First-principles data

Ge1 Ni1 Ti1 [No. 216], constrained to the TiNiSb lattice by DFT (PBEsol) -> calculated E$_{gap}$ 0.5 eV
alpha-rhombohedral B, biaxially strained by -2% in the (0001) plane by DFT (PBEsol) -> calculated E$_{gap}$ 1.0 eV; vs experiment: unstrained B (phase not stated): band gap = 1.6 eV (298 K, indirect)
C2 Hf1 Mo1 W1 [No. 160] by r²SCAN+SOC -> calculated E$_{gap}$ 0.0 eV
Ag1 Cd1 [No. 221] by DFT (PBEsol) -> calculated E$_{gap}$ 0.0 eV; vs experiment: band gap = 0 eV (metallic, no gap)
Al1 In1 N3 Sc1 [No. 156], +3% [0001] uniaxial strain by GW (G0W0 from PBEsol) -> calculated E$_{gap}$ 2.7 eV
Ga1 Li1 Si1 [No. 216], constrained to the LiAlSi lattice by DFT (PBEsol) (remark: doubtful: the gap is so narrow that the bands may be crossed or inverted) -> calculated E$_{gap}$ 0.1 eV
Te2 Tl1 Y1 [No. 166], constrained to the TlSbTe$_2$ lattice by PBE0 -> calculated E$_{gap}$ 1.2 eV
Si3 Sn1 [No. 42], +1% biaxial (001) strain at constant perpendicular cell length by r²SCAN0 -> calculated E$_{gap}$ 1.3 eV
B1 LiBr by SCAN -> calculated E$_{gap}$ 6.1 eV; vs experiment: band gap = 7.6 eV (rock salt, mostly low-temperature values)
CsCl-type CsI [Pm-3m] by HSE06@PBE -> calculated E$_{gap}$ 4.7 eV; vs experiment: band gap = 6.2 eV
As1 In4 P3 [No. 115] by DFT (PBEsol) -> calculated E$_{gap}$ 0.3 eV
sphalerite ZnTe, biaxially strained by -2.4% in the (001) plane by DFT (PBEsol) -> calculated E$_{gap}$ 1.3 eV; vs experiment: unstrained ZnTe (cubic, F-43m): band gap = 2.28 eV (300 K, direct)
Ag1 P1 S4 Zn1 [No. 82] by HSE06@PBE -> calculated E$_{gap}$ 3.6 eV; vs experiment: Ag1 P1 S4 Zn1 (phase not stated): band gap = 2.76 eV
c-BAs by DFT (PBE) -> calculated E$_{gap}$ 1.2 eV; vs experiment: band gap = 1.8 eV (approximate value)
zinc-blende InP [No. 216], ε = +2% along [111], all other strain components zero by hybrid DFT (HSE06) -> calculated E$_{gap}$ 1.2 eV; vs experiment: unstrained InP (sphalerite, F-43m): band gap = 1.35 eV (at Γ)
NaCl-type SrSe, biaxially strained by +1.5% in the (001) plane by GW (G0W0 from PBE) -> calculated E$_{gap}$ 3.5 eV; vs experiment: unstrained SrSe (Fm-3m): band gap = 3.81 eV (single crystal, optical spectra)
ZrTe [P-6m2] by PBE+SOC -> calculated E$_{gap}$ 0.0 eV
Ag1 Al3 [No. 166] by DFT-LDA -> calculated E$_{gap}$ 0.0 eV
Ca2MoWO8 [I-4] by DFT (PBEsol) -> calculated E$_{gap}$ 3.6 eV
Al1 As4 Ga3 [No. 160] by hybrid DFT (HSE06) -> calculated E$_{gap}$ 1.6 eV; vs experiment: Ga0.75Al0.25As (alloy, F-43m): band gap = 1.81 eV (film, 300 K, direct, reflectivity)
cubic BaF2 [Fm-3m] by DFT (PBEsol) -> calculated E$_{gap}$ 6.7 eV; vs experiment: band gap = 10.5 eV
S1 Te1 Zn2 [No. 160], biaxially strained by +0.75% in the (0001) plane by HSE06@PBE -> calculated E$_{gap}$ 1.1 eV; vs experiment: unstrained ZnS0.5Te0.5 (alloy): band gap = 2.36 eV
NaCl-type MgSe by GW (G0W0 from PBE) -> calculated E$_{gap}$ 2.9 eV; vs experiment: MgSe (zinc blende, F-43m): band gap = 4.05 eV (300 K)
anti-CdCl2-type Cs$_2$O, at p = 1.5 GPa by DFT (PBEsol) -> calculated E$_{gap}$ 1.5 eV; vs experiment: Cs2O (R-3m) at ambient pressure: band gap = 1.65 eV (powder, 4.2 K, optical absorption)